Bi2InS4I in C2/m, no. 12 was studied in HLE17, where its CBM effective mass equals 0.46 m0.
In the lab, YAlO3 (perovskite, Pnma) shows a = 3.68 Å (pseudocubic one-formula cell, on the paper's own axes). In the lab, unstrained YAlO3 (perovskite, Pnma) shows a density of 5.35 g/cm³ (from unit-cell volume). Within DFT (r2SCAN), YAlO3 in Pnma (+2% biaxial strain in the (100) plane) is found to have a lattice parameter a of 5.238 Å, a b of 7.523 Å, a c of 5.284 Å, a mass density of 5.228 g cm⁻³, a ⟨d_NN⟩ of 1.989 Å and a shortest O nearest-neighbour distance of 1.913 Å.
Within PBEsol+DMFT, Sr2RhPtSi2 in P-4m2, no. 115 is found to have a theoretical band gap of 0.00 eV.
Ba2CaB2O6 in R-3m was studied in DFT (r2SCAN), where its CBM effective mass equals 0.53 m0.
Within r²SCAN+rVV10, Hf2VS2Se4 in P-3m1, no. 164 (uniaxially strained by +1.6% along [0001], zero transverse strain) is found to have a density of states within about 0.2 eV of the Fermi energy of 0.234 states/eV per atom, a spin polarization near the Fermi level of 77.86 %, a largest on-site spin moment of 1.415 Bohr magnetons, a strain energy of 0.557 meV/atom and a σ_uniaxial (tensile > 0) of 0.498 GPa.
Within DFT (r2SCAN), Cu2Sn3ZnO6 in P4mm, no. 99 (keeping the Cd2Sn3ZnO6 lattice) is found to have a density of states within about 0.4 eV of the Fermi energy of 0.278 states/eV per atom.
Within DFT-LDA, Au2NiSn in P4/mmm, no. 123 (remark: without LO-TO splitting) is found to have a maximum zone-center phonon frequency (no LO-TO splitting) of 185 cm-1.
Ca4Zr3O10 in I4/mmm, no. 139 was studied in DFT (r2SCAN), where its reciprocal of the direction-averaged inverse hole effective mass equals 1.424 m0.
NaHg2GaS4 in I-42m (+0.75% biaxial strain in the (001) plane) was studied in DFT (r2SCAN), where its average volume per atom equals 24.5 A^3/atom.
Ca2CdSb2 in Cmc2_1, no. 36 was studied in hybrid DFT (HSE06), where its ΔE_f equals -0.90 eV/atom.
Within DFT (PBEsol), RuFeP2 in P2_1/m, no. 11 (-0.5% biaxial strain parallel to (001)) is found to have an average volume per atom of 12.0 A^3/atom.
In experiments on SnS0.75Se0.25 (alloy, orthorhombic, Pnma), the smallest direct gap is 1.2 eV (film, UV-Vis transmission). Within evGW0@r²SCAN, Sn4S3Se in Amm2 (at 1.5 GPa) is found to have a theoretical band gap of 0.39 eV.
Ga3B3As4Sb2 in P3m1, no. 156 was studied in DFT (PBEsol) (remark: doubtful: two programs disagree under PBEsol), where its average volume per atom equals 19.6 A^3/atom.
CrNi7 in P4/mmm, no. 123 was studied in MEAM (force field), where its average volume per atom equals 11.0 A^3/atom.
Ni7GeAs2 in I4/mmm, no. 139 was studied in DFT (r2SCAN), where its average volume per atom equals 12.3 A^3/atom.
Ta5Cu in P4/mmm, no. 123 was studied in DFT (PBEsol), where its average volume per atom equals 16.7 A^3/atom.